First-principles data

Task: estimate the GFN1-xTB (tight binding) result for PbSi5C6 in C222.
Answer: atomic volume 12 Å³ per atom

Q: What does DFT-HSE06 give for mercury(II) fluoride (HgF2) in Pnma?
A: The computed band gap is 2.8 eV.

Task: estimate the DFT-HSE06 result for AlGe2Sb in I-42d (+1.6% (001) biaxial strain, out-of-plane dimension fixed) (remark: without LO-TO splitting).
Answer: highest optical phonon frequency at Γ 356 cm^-1

Q: What does PET-OMat-S (machine-learned potential) give for Co4Ni3Pt3Cu2 in I4/mmm?
A: The transverse wave speed cT in a polycrystalline solid is 2.543 km s⁻¹ and the θD from the mean sound velocity is 366.5 K.

Q: What does DFT (LDA) give for HgSbP in Cm (-1.6% uniaxial deformation along [010])?
A: The mean density of states in a window of roughly ±0.2 eV centred on EF is 0.116 states/eV per atom.

Q: What does DFT-r2SCAN give for rock-salt ZnO in Fm-3m (-0.75% biaxial strain in the (110) plane)?
A: The ρ is 6.957 g cm⁻³, the average nearest-neighbor distance is 2.123 Å, the smallest first-neighbour distance of oxygen is 2.123 Å, the maximum distance from O to its first-shell neighbors is 2.139 Å and the perpendicular strain ε⊥ along the (110) normal is 0.705 %.
Experiment gives unstrained ZnO (rock salt, Fm-3m) a density of 6.91 g/cm³.

Q: What does optPBE-vdW give for Nb2VW in Fm-3m?
A: The mean density of states in a window of roughly ±0.2 eV centred on EF is 1.316 states/eV per atom and the mean Fermi speed is 4.859 10⁵ m/s.

Task: estimate the DFT-r2SCAN result for ordered Rb1.5K0.5O in P-4m2.
Answer: lowest q = 0 optical phonon frequency ν_opt (minus sign if imaginary) 41.23 cm^-1

Q: What does DFT-HSE06 give for AlPOTeSe2 in P1?
A: The computed direct gap Eg,dir is 2.349 eV.

Q: What does EAM (force field) give for CoPdNi2 in R3m (+2.4% biaxial strain in the (0001) plane)?
A: The E(ε) − E(0) is 11.35 meV/atom and the mean in-plane normal stress in the tension-positive convention is 5.800 GPa.

Task: estimate the DFT-PBEsol result for C11b Ti2Pd.
Answer: atomic volume 16 Å³ per atom
In experiments on Ti2Pd (I4/mmm), the volume is 16.00 Å³/atom (diffraction).

Q: What does DFT-HSE06 give for Y2Rh2PbSi in Imma?
A: The bulk modulus K is 90 GPa.